Comparing methods with experiment: volume

Bi4FeS7 (C2/m): calculated: r²SCAN 24.48 Å³/atom | lab: 24.51 Å³/atom (293 K, diffraction)
monoclinic W18O49: calculated: GGA-PBE 13.49 Å³/atom; HSE 13.06 Å³/atom; r²SCAN 13.17 Å³/atom; LDA 12.9 Å³/atom; PBE0 13.06 Å³/atom | lab: 13.16 Å³/atom (diffraction); 13.13 Å³/atom (diffraction)
UNi2Ge2 (I4/mmm): calculated: HSE 16.03 Å³/atom; GGA-PBEsol 15.39 Å³/atom; mBEEF 15.58 Å³/atom; MACE-MPA-0 (machine-learned potential) 16.03 Å³/atom; r²SCAN 16.14 Å³/atom | lab: 15.96 Å³/atom (diffraction)
Er2Pd2Pb (P4/mbm): calculated: r²SCAN 21.68 Å³/atom | lab: 21.52 Å³/atom (diffraction)
SnCl2 (Pnma): calculated: GGA-PBE 30.9 Å³/atom | lab: 26.49 Å³/atom (diffraction)
C6H10CdN4O8S2 (P21/c): calculated: r²SCAN+rVV10 10.24 Å³/atom | lab: 10.65 Å³/atom (298 K, diffraction)
C8H10Cu2F4N4O2 (P21/c): calculated: r²SCAN+rVV10 9.04 Å³/atom | lab: 9.54 Å³/atom (293 K, diffraction)
Pd2As (Cmc21): calculated: r²SCAN+rVV10 15.37 Å³/atom; PET-MAD-S 1.6 (machine-learned potential) 15.57 Å³/atom; r²SCAN 15.65 Å³/atom; GGA-PBE 15.92 Å³/atom; GGA-PBEsol 15.13 Å³/atom | lab: 14.98 Å³/atom (diffraction)